BeZnS2 (P3m1), Cl substituting for S (next to 3 Be and 1 Zn), under -3% of biaxial strain in the (0001) plane, 1 in 18 / PBEsol / calculated max. energy gap near E_F: 2.388 eV / calculated HOMO-LUMO gap: 0.000 eV
Cd4ZnS3Se2 (Imm2) / HSE06+D3(BJ) / calculated minimum direct energy gap: 1.824 eV
MgZnSn4O10 (Amm2), Sb_Sn (site 1 of 2), substituted fraction x = 1/12 / r2SCAN (remark: doubtful: it includes the strain energy of another functional's geometry) / energy of substitution: 1.83 eV
HfSnGe2O8 (C2), neutral Ge vacancy (site 1 of 2), 24-atom cell, from the pure elements / r2SCAN / defect formation enthalpy ΔH_f: 10.65 eV
WSSe (P-3m1), sheet, 2 layers / vdW-DF-cx (remark: doubtful) / electron affinity χ: 3.45 eV
scheelite-type ZrSiO4 / PBE / average volume per atom: 10.1 Å³/atom; vs experiment: volume 9.81 Å³/atom (diffraction)
FeNiGe2 (Pmn21), (010) surface, 10.9 Å film / PBE (remark: doubtful) / work function φ: 4.75 eV
Ga3AlPSb3 (Cm) / rSCAN (remark: doubtful: it includes the strain energy of another functional's geometry) / ΔH_f: -0.29 eV/atom
PbSnO2 (P4mm), 2D sheet, layer count 3 / LDA (remark: doubtful) / ionization energy: 5.48 eV
MoPt2Si3 (Pmc21) / vdW-DF-cx / density of states within about 0.4 eV of the Fermi energy: 0.216 states/eV per atom
NiAl (R-3m), Fe_Ni, +1.6% biaxial strain in the (0001) plane (cubic {111}), 1 in 16 substituted / PBEsol / density of states within about 0.4 eV of the Fermi energy: 0.535 states/eV per atom / degree of spin polarisation around E_F: -8.95 % / total magnetization of the cell: 1.85 Bohr magnetons / maximum spin magnetic moment on a single atom: 1.861 Bohr magnetons
Mg2SnSiN4 (I-4), neutral Mg interstitial, 32-atom cell / PBEsol / greatest distance moved by any host atom: 0.521 Å
CeCo2Si2 (I4/mmm), Va_Si^0, 25 atoms per supercell, pure elements as reference / RPBE (remark: doubtful: it includes the strain energy of another functional's geometry) / defect formation enthalpy ΔH_f: 2.91 eV
zinc-blende GaP (F-43m), (110) surface, 5.8 Å film / HSE06@PBE / ionization energy: 5.81 eV; vs experiment: ionisation energy 6.01 eV ((110) face)
WC-type NbN (P-6m2), (11-20) surface plane, 7.4 Å thin film / r2SCAN / work function φ: 4.12 eV; vs experiment: NbN (phase not stated): work function 3.92 eV
AgLiTa2O6 (R3), Mg_Li, substituted fraction x = 1/4 / PBE / calculated max. energy gap near E_F: 2.154 eV / calculated HOMO-LUMO gap: 0.000 eV
AuZnP3 (C2/m), Al_Zn, Al doping level: 16.7% / vdW-DF-C09 / density of states within about 0.4 eV of the Fermi energy: 0.258 states/eV per atom
hexagonal Ag2O, (11-20) surface plane, 7.7 Å thin film / MACE-MPA-0 (machine-learned potential) / surface energy per unit area: 0.79 J m⁻²
ordered InP0.6As0.4 (Imm2), Zn_In (next to 3 As and 1 P), Zn doping level: 20% / PBE+U / calculated max. energy gap near E_F: 0.223 eV / calculated HOMO-LUMO gap: 0.000 eV; vs experiment: InP0.6As0.4 (alloy, F-43m): band gap 0.93 eV (film, 4 K, photoluminescence)
FeCoPd (I4mm), (100) surface plane, 7.0 Å thin film / AM05 / magnetization M: 1.70 μ_B/atom
WHf2TiO8 (C222) / PBEsol / ΔH_f: -3.00 eV/atom
In2Ga2S3Te (Cm), 2D sheet, thickness 1 layer / LDA / electron affinity χ: 4.59 eV
B4SbP3 (P-43m) / PET-OMAD-S+D3(BJ) (machine-learned potential) / average volume per atom: 12.6 Å³/atom
2H-WSe2 (P6_3/mmc), Ta_W, doped with 25% tantalum and biaxially strained by +0.8% in the (0001) plane / LDA (remark: doubtful) / total magnetization of the cell: 0.221 Bohr magnetons / maximum spin magnetic moment on a single atom: 0.102 Bohr magnetons
CdHgSTe (P3m1), (11-20) surface, 8.7 Å film / PBEsol / ionization energy: 5.49 eV
MnFe3 (P4/mmm), Va_Fe^0 (next to 8 Fe), Mn-rich limit, 32-atom supercell / PET-OMat-S (machine-learned potential) / defect formation enthalpy ΔH_f: 2.34 eV
Ga2GeTe (R3m), (11-20) surface plane, 4.2 Å thin film / LDA / ionization energy: 5.20 eV
InGaPSb (R3m), (11-20) surface, 4.2 Å film / PBEsol / ionization energy: 5.22 eV
W3Mo2Ge4Si6 (I4mm), As_Ge (site 1 of 4), As doping level: 12.5% / LDA / density of states within about 0.4 eV of the Fermi energy: 0.229 states/eV per atom
fluorite-type CoSi2 (Fm-3m), (111) surface plane, 15.5 Å thin film / PBEsol / density of states within about 0.2 eV of the Fermi energy: 0.468 states/eV per atom
ordered Ge0.25Sn0.75O2 (Immm) / r2SCAN / calculated max. energy gap near E_F: 1.718 eV / calculated HOMO-LUMO gap: 1.718 eV
SrLaI4, (001) slab, thickness ~9 Å, Se replacing the outermost I atoms / PBE (remark: doubtful) / density of states within about 0.2 eV of the Fermi energy: 0.318 states/eV per atom